First-principles data

| Crystal | Space group | Theory | Result | experiment |
|---|---|---|---|---|
| Ba2Ge | #62 | HSE | computed least direct gap 0.32 eV | - |
| LiRaF3 | P63/mmc | HSE | computed least direct gap 9.28 eV; density 7.02 g/cm³; energy above competing phases 27 meV/atom | - |
| Tl2Cu2Sn3Se8 | C2/m | r²SCAN | computed least direct gap 0.39 eV | - |
| RaCaPb2F8 | #119 | HSE | computed least direct gap 6.08 eV | - |
| BaCuScTe3 | #63 | HSE | computed least direct gap 1.28 eV | - |
| Ca2CdAs2 | #36 | HSE | computed least direct gap 1.63 eV | band gap = 1.0 eV (UV/vis absorption) |
| Pa2C2S | #164 | r²SCAN | computed least direct gap 0.65 eV | - |
| ZnBe2Cl6 | #68 | HSE | computed least direct gap 6.37 eV | - |
| SnNbCl7 | #8 | HSE | computed least direct gap 2.56 eV | - |
| Cu4SBr2 | #4 | HSE | computed least direct gap 2.09 eV | - |
| Cs2CdPb4 | #5 | r2SCAN+rVV10 | computed least direct gap 0.97 eV | - |
| trigonal Li2ZrF6 | - | HSE | computed least direct gap 9.14 eV | - |